Q: What does LDA give for black phosphorus (P) (uniaxially strained by -2.25% along [100])?
A: The cell volume per atom is 17.6 Å3/atom.
Measurements on unstrained P (Cmce) find a volume of 19.03 Å³/atom (293 K, diffraction).

Q: What does rev-vdW-DF2 give for Cd1 Hg3 S1 Se2 Te1 (space group Cm)?
A: The cell volume per atom is 30.9 Å3/atom.

Task: estimate the PET-OMat-S (machine-learned potential) result for Co3Si (space group Fm-3m).
Answer: wavenumber of the lowest-lying optical phonon at the Brillouin zone centre (negative if imaginary) 212.0 cm^-1

Q: What does PBEsol give for N3 Ta1 W2 (space group R32)?
A: The polycrystalline P-wave velocity is 6.471 km/s, the speed of sound (shear waves, polycrystal) is 3.592 km/s and the Debye temperature from elastic wave velocities is 548.5 K.